First-principles data

Crystal & Space group & observed & Functional & Result \\
\hline
Hf4TeSe & P-6m2 & - & GGA-PBEsol & minimum eigenvalue of the electron-phonon resistivity tensor ρe-ph at 300 K 37.50 μΩ-cm; electrical resistivity anisotropy ratio (max/min) 9.08; phonon contribution to the electrical resistivity at 77 K (Ziman formula) 10.74 μΩ-cm; temperature coefficient of the phonon-limited resistivity at 300 K 0.35 % per K; electron momentum relaxation time at 300 K (Drude model) 17.8 fs; plasma frequency (PBEsol) 2.27 eV \\
ZnPdLu2 & Fm-3m & - & r²SCAN & volume-normalized absorption cross-section of a small spherical particle in water, averaged over λ = 700–1350 nm 5.6 μm² per μm³; volume-normalized absorption cross-section of a small spherical particle in water, averaged over λ = 400–700 nm 32.9 μm² per μm³ \\
Zn2Au2Sb & I4/mmm & - & the learned potential PET-MAD, at its own relaxed structure and not DFT's & equilibrium volume predicted by a machine-learned interatomic potential 18.76 Å³ per atom; ML-potential energy of formation for structures optimised with the same potential -0.062 eV per atom; machine-learned force field energy above the hull of competing phases at MLFF-optimised geometries 133 meV per atom \\
Sn2OF2 & P21/m & Sn2OF2 (C2/m): volume 18.87 Å³/atom (diffraction) & r2SCAN+rVV10 & average volume per atom 16.3 Å³ per atom \\
MoPbCa2O6 & R3 & - & r²SCAN & calculated band-gap energy 2.49 eV \\
AlYSe3 & Pm & - & r2SCAN+rVV10 & net spin moment 0.00 μ_B/atom \\
YB3O6 & Ibam & - & HSE & calculated band-gap energy 6.93 eV \\
HfGaSrN3 & Cmcm & - & r2SCAN+rVV10 & density 7.42 g/cm^3; E_coh 5.51 eV per atom \\
Pt9Si & Cmmm & - & r²SCAN & fraction of incident solar radiation absorbed by a flat surface 27 %; plasmonic figure of merit −ε′/ε″ at 633 nm 0.73; optical reflectance for 633 nm light 71 %; T_vis (daylight, 10 nm thick film) 21 %; polarised reflectance contrast ΔR at 633 nm 8 points; mean interband contribution to Im ε between 800 and 2500 nm 50.8 \\
ZrCu2Br6 & Cm & - & HSE & calculated band-gap energy 2.98 eV \\
GaLuF6 & P42/mcm & - & r²SCAN & E_f -3.59 eV per atom \\
GaAg2S2Cl & Cmc21 & - & r2SCAN+rVV10 & density 4.86 g/cm^3; energy relative to competing phases 28 meV per atom; E_coh 3.42 eV per atom \\
Sn2BaI6 & P-31m & - & r2SCAN+rVV10 & E_f -0.98 eV per atom \\
SbTeCl & Pmn21 & - & r2SCAN+rVV10 & net spin moment 0.00 μ_B/atom \\
ZnBr2O4 & I-42d & - & r²SCAN & density 4.03 g/cm^3; energy relative to competing phases 306 meV per atom; E_coh 2.39 eV per atom \\
HgSr2 & I4/mmm & - & GGA-PBEsol & logarithmic average phonon frequency ω_log 6.4 meV; electron–phonon coupling constant times mean square phonon energy 16 meV² \\
Al2Pd5Pr & I4/mmm & - & phonons alone in r2SCAN, at 300 K & electron MFP at 300 K from r²SCAN 21.0 nm \\
ZnHg2Te2I2 & P1 & - & r²SCAN & r2SCAN high-frequency relative permittivity 6.90 \\
Mg2LaSi2 & P4/mmm & - & r²SCAN & minimum over directions of the r2SCAN phonon-limited resistivity ρ at 300 K 17.42 μΩ-cm; resistivity anisotropy ρ_max/ρ_min (r2SCAN) 2.05; electrical resistivity due to phonon scattering at 77 K, calculated with Ziman's formula and the r2SCAN functional 2.69 μΩ-cm; temperature coefficient of the phonon-limited resistivity at 300 K 0.378 % per K; τ_Drude (300 K, r2SCAN) 15.6 fs; Drude plasma frequency calculated with r2SCAN 3.86 eV \\
Bi2Si2Se3I2 & P-3m1 & - & r2SCAN+D4 & density 5.82 g/cm^3; energy relative to competing phases 113 meV per atom \\
LiIr2Sb & Fm-3m & - & r²SCAN & average volume per atom 14.6 Å³ per atom \\
RbHgN3O6 & R3 & - & r²SCAN & E_f -0.53 eV per atom \\
In2Bi2Te3Se2 & R-3m & - & optB86b-vdW & density 6.72 g/cm^3 \\
SnCaSiS4 & Pnma & - & r2SCAN+rVV10 & energy relative to competing phases 8 meV per atom \\